First-principles data

| formula | symmetry | theory | atomic volume [Å3/atom] | expt. |
|---|---|---|---|---|
| tetragonal lithium yttrium molybdate (LiYMo2O8) | I-4 | HSE06 hybrid DFT | 12 | LiYMo2O8 (P-1): volume = 13.00 Å³/atom (diffraction) |